| Crystal | Symmetry | Case | Method | Unit-cell edge length a [Å] | Cell parameter along the b axis [Å] | Lattice parameter c [Å] | ρ_calc [g/cc] | Mean nearest-neighbour distance [Å] | d_min(C–first shell) [Å] | expt. |
|---|---|---|---|---|---|---|---|---|---|---|
| C₁₆H₁₀O₄S₁₀ | P1̄ | external pressure of 2 GPa | r²SCAN+D3(BJ) | 7.708 | 9.016 | 14.26 | 2.054 | 1.339 | 1.083 | C16H10O4S10 (P-1): a = 8.117, b = 9.283, c = 14.75 Å (single crystal, 110 K, single-crystal X-ray diffraction, on the paper's own axes) |